First-principles data

r2SCAN+D3(BJ) run on BiInSb2Te6 [Pm], two-dimensional (2D) nanosheet, 2 ML finished: mean distance to the nearest neighbour = 2.997 Å, height between the outermost atoms = 17.70 Å, mean spacing of the layers = 10.35 Å
LDA run on CaScZnGa [F-43m] finished: density of states within about 0.2 eV of the Fermi level = 0.545 states/eV per atom, mean Fermi velocity = 4.170 10⁵ m/s
HSE06 run on β-magnesium molybdate finished: calculated widest gap near the Fermi level = 5.198 eV, calculated gap between filled and empty levels = 5.198 eV; vs observed: optical gap 4.97 eV (the energy at which the edge's Urbach tails converge, from 100 to 500 K, by optical absorption, on a single crystal)
HSEsol+SOC run on BaSrIrGa(11-20) slab [R3m], 6.5 Å thick film (remark: doubtful: it includes the strain energy of another functional's geometry) finished: surface energy = 0.68 J/m²
r2SCAN run on ordered MoSe1.6Te0.4, neutral Te vacancy (site 2 of 2) in a sheet, simulation box of 30 atoms (remark: doubtful) finished: ionization energy = 5.27 eV
MS-PBEl run on Sb2Te5 [C2/m], two-dimensional (2D) nanosheet, 3 ML finished: ionization energy = 4.88 eV
Hartree-Fock run on A-type yttrium sesquioxide, As dopant on an O site (4-fold site), x_As = 11.1% finished: calculated gap between filled and empty levels = 7.398 eV
PET-OMat-S (machine-learned potential) run on Sc2MoMn [P4mm] (remark: without LO-TO splitting) finished: highest zone-center phonon = 263 cm⁻¹
SOGGA run on Co2Al5 [P63/mmc] finished: density of states within about 0.4 eV of the Fermi level = 0.290 states/eV per atom
rev-vdW-DF2 run on Sc2Rh5CuB2 [P4/mbm] finished: density of states within about 0.4 eV of the Fermi level = 0.497 states/eV per atom
PBEsol run on Zr2ZnSi [Amm2] finished: lowest optical phonon at the zone centre (negative if imaginary) = 137.2 cm⁻¹
PBEsol run on FrCdP [P4/nmm] finished: bulk modulus = 20 GPa
r2SCAN run on Cr3C [Pnma], (010) surface, 6.6 Å film (remark: doubtful) finished: density of states within about 0.2 eV of the Fermi level = 0.707 states/eV per atom, spin polarisation near the Fermi level = 33.44 %, largest spin moment on one atom = 3.312 μB
LDA run on Ba2GaAl4Si3 [P-4m2], neutral Ga on the Si site (4-fold site), 40-atom supercell, referenced to the pure elements (remark: doubtful: it includes the strain energy of another functional's geometry) finished: formation energy = -0.36 eV
SOGGA run on Co3Pt4Ni [I4/mmm], neutral Ni on the Co site (next to 4 Ni and 8 Pt), 32-atom supercell, referenced to the pure elements (remark: doubtful: it includes the strain energy of another functional's geometry) finished: formation energy = -0.10 eV
HSE06 run on Hf2Ru6C(111) slab [Fm-3m], 18.3 Å thick film (remark: doubtful: it includes the strain energy of another functional's geometry) finished: surface energy = 2.81 J/m²
r2SCAN+rVV10 run on TiVFeCo [F-43m], Zr dopant on a Ti site, 1 out of 8 (remark: doubtful) finished: density of states within about 0.4 eV of the Fermi level = 0.778 states/eV per atom, spin polarisation near the Fermi level = 53.38 %, net spin moment of the cell = 14.31 μB, largest spin moment on one atom = 1.622 μB
EAM (force field) run on FeMo5Co [Amm2] finished: shear modulus (Hill average) = 97.51 GPa, Young's modulus (Hill average) = 251.5 GPa, highest zone-centre vibration of the computed cell = 282.9 cm⁻¹, Poisson's ratio (Hill average) = 0.289, longitudinal speed of sound in a polycrystal = 5.839 km/s, transverse speed of sound in a polycrystal = 3.178 km/s
PBEsol run on SnGe7SeTe7 [P1], neutral Te vacancy (site 2 of 7), 32-atom supercell, referenced to the pure elements (remark: doubtful: a label or description may not fit the structure that was computed) finished: formation energy = 1.84 eV
LAK run on Mg2Pd6B [Fm-3m] finished: calculated band gap = 0.00 eV
HSE06 run on RhNi3Se8 [P-3m1] finished: calculated band gap = 0.00 eV
HSE06+D3(BJ) run on La2SnI2 [P-3m1], neutral Sn vacancy, 35-atom cell finished: calculated gap between filled and empty levels = 0.000 eV
HSE06+BSE run on GaSiO3 [P-31m] finished: refractive index at 589 nm with excitons = 1.879
HSE06 run on Sr3Ga4 [Immm] finished: density of states within about 0.2 eV of the Fermi level = 0.524 states/eV per atom
r2SCAN run on TlSe-type In0.5Ga0.5Te, Pd dopant on an In site, x_Pd = 12.5% finished: lattice constant a = 8.396 Å, lattice constant c = 6.765 Å, mean distance from the doped site to its 10 nearest neighbours = 3.366 Å, change in volume per atom = -3.616 %
LDA run on Co3Zn2Ge2, (0001)-cut slab, ~13 Å thick, indexed on the ordered crystal's axes finished: density of states within about 0.2 eV of the Fermi level = 0.623 states/eV per atom
r2SCAN-L run on Sr4Ru2CoNiSi4 [I-42m] finished: volume = 24.0 Å³ per atom
PBEsol run on AlB6N7 [C2], In dopant on a B site (site 3 of 3), 1 out of 24 (remark: doubtful: the cell isn't fully relaxed) finished: substitution energy = 7.12 eV
r2SCAN run on SrAl12 [C2/m] finished: lattice constant a = 10.78 Å, lattice constant b = 9.339 Å, lattice constant c = 5.378 Å
HISS run on HfAt4 [P-1], neutral Hf vacancy, simulation box of 30 atoms finished: calculated widest gap near the Fermi level = 1.603 eV, calculated gap between filled and empty levels = 1.603 eV
r2SCAN+SOC run on Ti5TaSb2 [P-4m2], neutral Ta on the Sb site, 32-atom supercell, referenced to the pure elements finished: formation energy = 1.10 eV
r2SCAN run on hafnium molybdate, neutral Mo vacancy in a sheet, 33-atom supercell, referenced to the pure elements finished: formation energy = 12.92 eV